Simulation summary

Crystal; Space group; Method; Remark; Result; experimental value
Th2FeReB8; No. 38; PET-OMat-S (machine-learned potential); -; "shear modulus (Hill average) 166.7 GPa; Young's modulus (Hill average) 399.2 GPa; highest zone-centre vibration of the computed cell 910.4 cm⁻¹; energy of mixing from ThReB4 and ThFeB4 in the Cmmm structure 4.109 meV/atom; Poisson's ratio (Hill average) 0.197; longitudinal speed of sound in a polycrystal 6.605 km/s"; -
La5YTa2O14; No. 12; MACE-MPA-0 (machine-learned potential); -; "shear modulus (Hill average) 66.00 GPa; Young's modulus (Hill average) 168.7 GPa; highest zone-centre vibration of the computed cell 839.6 cm⁻¹; Poisson's ratio (Hill average) 0.278; longitudinal speed of sound in a polycrystal 5.574 km/s; transverse speed of sound in a polycrystal 3.092 km/s"; -
ScInGa2N4; No. 6; DFT (PBEsol); -; "shear modulus (Hill average) 66.92 GPa; Young's modulus (Hill average) 176.0 GPa; energy of mixing from InGaN2 and ScGaN2 in the Pmn21 structure 9.158 meV/atom"; -
BiSb3Te6; No. 6; PET-OMat-S+D3(BJ) (machine-learned potential); -; "shear modulus (Hill average) 15.97 GPa; Young's modulus (Hill average) 40.68 GPa"; "BiSb3Te6 (alloy, R-3m): Young's modulus 52 GPa (ultrasonic pulse-echo); Bi0.5Sb1.5Te3 (alloy, R-3m): shear modulus 21.1 GPa (initial sample before powdering, 4 mass% excess Te, ultrasonic)"
NaAgAu2F8; I422; PBEsol+D3(BJ); -; "shear modulus (Hill average) 17.20 GPa; Young's modulus (Hill average) 46.12 GPa; highest zone-centre vibration of the computed cell 547.7 cm⁻¹; Poisson's ratio (Hill average) 0.341; longitudinal speed of sound in a polycrystal 3.230 km/s; transverse speed of sound in a polycrystal 1.587 km/s"; -
CsCl-type LaZn; No. 221; PET-MAD-S 1.6 (machine-learned potential); -; "shear modulus (Hill average) 14.91 GPa; Young's modulus (Hill average) 40.10 GPa; elastic constant C11 54.36 GPa; elastic constant C12 37.39 GPa; elastic constant C44 21.74 GPa; Poisson's ratio (Hill average) 0.345"; -
PdSeS; Pca21; PET-OMAD-S (machine-learned potential); -; "shear modulus (Hill average) 20.87 GPa; Young's modulus (Hill average) 53.00 GPa; Poisson's ratio (Hill average) 0.270; longitudinal speed of sound in a polycrystal 3.302 km/s; transverse speed of sound in a polycrystal 1.854 km/s; elastic Debye temperature 227.0 K"; -
Ni4As3Bi; No. 44; PET-OMat-S (machine-learned potential); doubtful: it relaxed to a cell whose proportions differ from the given one's by over 8%; "shear modulus (Hill average) 35.20 GPa; Young's modulus (Hill average) 96.00 GPa"; -
SnPbSi2Ge4; No. 8; GFN1-xTB (tight binding); -; "shear modulus (Hill average) 28.49 GPa; Young's modulus (Hill average) 74.71 GPa; highest zone-centre vibration of the computed cell 341.6 cm⁻¹; Poisson's ratio (Hill average) 0.311; longitudinal speed of sound in a polycrystal 4.415 km/s; transverse speed of sound in a polycrystal 2.312 km/s"; -
BiSbSe3; No. 160; PBE+D3(BJ); -; "shear modulus (Hill average) 28.02 GPa; Young's modulus (Hill average) 69.90 GPa; elastic constant C11 95.60 GPa; elastic constant C12 25.47 GPa; elastic constant C13 31.67 GPa; elastic constant C33 56.30 GPa"; -
Ta4Fe4Bi3Sb; No. 215; MACE-MPA-0 (machine-learned potential); -; "shear modulus (Hill average) 48.16 GPa; Young's modulus (Hill average) 133.2 GPa; highest zone-centre vibration of the computed cell 263.8 cm⁻¹; energy of mixing from TaFeSb and TaFeBi in the F-43m structure 0.599 meV/atom; Poisson's ratio (Hill average) 0.383; longitudinal speed of sound in a polycrystal 4.379 km/s"; -
ordered AlAs0.25P0.75; No. 215; MACE-MPA-0 (machine-learned potential); -; "shear modulus (Hill average) 43.10 GPa; Young's modulus (Hill average) 112.3 GPa; highest zone-centre vibration of the computed cell 402.1 cm⁻¹; energy of mixing from AlP and AlAs in the F-43m structure 4.236 meV/atom; Poisson's ratio (Hill average) 0.302; Vickers hardness (empirical estimate) 6.509 GPa"; -
AlIn3Ga2As6; No. 1; MACE-MPA-0 (machine-learned potential); -; "shear modulus (Hill average) 25.04 GPa; Young's modulus (Hill average) 65.64 GPa; highest zone-centre vibration of the computed cell 322.1 cm⁻¹; energy of mixing from In2GaAs3 and Al2GaAs3 in the Imm2 structure 7.884 meV/atom"; -
VSn4S10; No. 12; PET-OMat-S+D3(BJ) (machine-learned potential); -; "shear modulus (Hill average) 21.84 GPa; Young's modulus (Hill average) 54.53 GPa"; -
CdHg5Se3S3; No. 6; Stillinger-Weber (force field); -; "shear modulus (Hill average) 23.38 GPa; Young's modulus (Hill average) 61.94 GPa; highest zone-centre vibration of the computed cell 345.8 cm⁻¹; energy of mixing from CdHg5S6 and CdHg5Se6 in the Pm structure 3.824 meV/atom"; -
InGaS3; No. 161; PET-MAD-S 1.6 (machine-learned potential); -; "shear modulus (Hill average) 14.33 GPa; Young's modulus (Hill average) 40.40 GPa; elastic constant C11 123.0 GPa; elastic constant C12 79.97 GPa; elastic constant C13 39.90 GPa; elastic constant C33 115.1 GPa"; -
KNaLi6Pb2O8; No. 1; MACE-MPA-0 (machine-learned potential); -; "shear modulus (Hill average) 28.85 GPa; Young's modulus (Hill average) 74.56 GPa; highest zone-centre vibration of the computed cell 599.9 cm⁻¹; Poisson's ratio (Hill average) 0.292; longitudinal speed of sound in a polycrystal 4.556 km/s; transverse speed of sound in a polycrystal 2.468 km/s"; -
CoCu; No. 194; PET-OMat-S (machine-learned potential); -; "shear modulus (Hill average) 67.98 GPa; Young's modulus (Hill average) 180.0 GPa; elastic constant C11 288.4 GPa; elastic constant C12 155.7 GPa; elastic constant C13 90.08 GPa; elastic constant C33 290.5 GPa"; -
ordered Si0.125Ge0.875; No. 215; Tersoff (force field); -; "shear modulus (Hill average) 57.67 GPa; Young's modulus (Hill average) 138.9 GPa; energy of mixing from Si and Ge in the Fd-3m structure 3.595 meV/atom; Poisson's ratio (Hill average) 0.204; Vickers hardness (empirical estimate) 8.709 GPa; longitudinal speed of sound in a polycrystal 5.572 km/s"; -
Au; Fm-3m; EAM (force field); -; "shear modulus (Hill average) 30.07 GPa; Young's modulus (Hill average) 84.43 GPa; elastic constant C11 168.8 GPa; elastic constant C12 135.3 GPa; elastic constant C44 44.49 GPa; Poisson's ratio (Hill average) 0.404"; shear modulus 28.5 GPa (polycrystal, hard drawn), Young's modulus 81 GPa (hard), C11 192.44 GPa (single crystal, 296.5 K), C12 157 GPa (fcc), C44 41.5 GPa (fcc, single crystal, 298 K), Poisson's ratio 0.42 (fcc)
ordered Mg0.25Zn0.75O; No. 221; rigid-ion Morse (force field); -; "shear modulus (Hill average) 110.0 GPa; Young's modulus (Hill average) 275.2 GPa; energy of mixing from ZnO and MgO in the Fm-3m structure 2.578 meV/atom; Poisson's ratio (Hill average) 0.251; longitudinal speed of sound in a polycrystal 7.168 km/s; transverse speed of sound in a polycrystal 4.134 km/s"; -
Co2Ni2Cu; Immm; EAM (force field); -; "shear modulus (Hill average) 71.98 GPa; Young's modulus (Hill average) 188.9 GPa"; -
Y2Bi3SbO8Br2; No. 107; MACE-MPA-0+D3(BJ) (machine-learned potential); -; "shear modulus (Hill average) 39.83 GPa; Young's modulus (Hill average) 103.3 GPa; highest zone-centre vibration of the computed cell 544.9 cm⁻¹; energy of mixing from YBi2O4Br and YSb2O4Br in the P4/mmm structure -12.07 meV/atom; Poisson's ratio (Hill average) 0.297; longitudinal speed of sound in a polycrystal 4.299 km/s"; -
SnSi4GeC4; No. 8; PET-OMAD-S (machine-learned potential); -; "shear modulus (Hill average) 106.5 GPa; Young's modulus (Hill average) 260.8 GPa; highest zone-centre vibration of the computed cell 838.7 cm⁻¹; energy of mixing from SnSi4Ge5 and SnSi4C5 in the Cm structure 161.7 meV/atom; Poisson's ratio (Hill average) 0.225; Vickers hardness (empirical estimate) 16.08 GPa"; -
Ni2GeSi; Pmc21; MACE-MPA-0 (machine-learned potential); -; "shear modulus (Hill average) 66.93 GPa; Young's modulus (Hill average) 174.5 GPa"; -
Sn5SiGe6; No. 156; GFN1-xTB (tight binding); -; "shear modulus (Hill average) 13.65 GPa; Young's modulus (Hill average) 38.18 GPa; elastic constant C11 78.34 GPa; elastic constant C12 59.10 GPa; elastic constant C13 48.75 GPa; elastic constant C33 94.47 GPa"; -
CoNiAl2; No. 4; EAM (force field); -; "shear modulus (Hill average) 75.54 GPa; Young's modulus (Hill average) 198.3 GPa; Poisson's ratio (Hill average) 0.312; longitudinal speed of sound in a polycrystal 6.748 km/s; transverse speed of sound in a polycrystal 3.524 km/s; elastic Debye temperature 516.9 K"; -
WMoPt3Al7; No. 149; PET-OMAD-S (machine-learned potential); -; "shear modulus (Hill average) 74.23 GPa; Young's modulus (Hill average) 193.1 GPa; elastic constant C11 256.8 GPa; elastic constant C12 120.0 GPa; elastic constant C13 94.55 GPa; elastic constant C33 321.0 GPa"; -
BaSr2PbO; No. 123; MACE-MPA-0 (machine-learned potential); -; "shear modulus (Hill average) 28.17 GPa; Young's modulus (Hill average) 68.84 GPa; highest zone-centre vibration of the computed cell 178.8 cm⁻¹; energy of mixing from Ba3PbO and Sr3PbO in the Pm-3m structure 18.24 meV/atom; Poisson's ratio (Hill average) 0.222; longitudinal speed of sound in a polycrystal 3.653 km/s"; -
ZrMoIr2Si2; No. 31; MACE-MPA-0 (machine-learned potential); -; "shear modulus (Hill average) 97.39 GPa; Young's modulus (Hill average) 255.7 GPa; Poisson's ratio (Hill average) 0.313; longitudinal speed of sound in a polycrystal 5.576 km/s; transverse speed of sound in a polycrystal 2.910 km/s; elastic Debye temperature 392.1 K"; -
Na2Sr6BiSbO12; No. 148; SevenNet-0+D3(BJ) (machine-learned potential); -; "shear modulus (Hill average) 48.90 GPa; Young's modulus (Hill average) 124.2 GPa; highest zone-centre vibration of the computed cell 621.2 cm⁻¹; energy of mixing from NaSr3BiO6 and NaSr3SbO6 in the R-3c structure 0.870 meV/atom; Poisson's ratio (Hill average) 0.270; longitudinal speed of sound in a polycrystal 5.316 km/s"; -
Ba5Sr3Zn4S12; No. 6; PET-MAD-S 1.6+D3(BJ) (machine-learned potential); -; "shear modulus (Hill average) 29.54 GPa; Young's modulus (Hill average) 73.91 GPa; highest zone-centre vibration of the computed cell 334.5 cm⁻¹; energy of mixing from Sr2ZnS3 and Ba2ZnS3 in the Pnma structure 2.191 meV/atom; Poisson's ratio (Hill average) 0.251; longitudinal speed of sound in a polycrystal 4.497 km/s"; -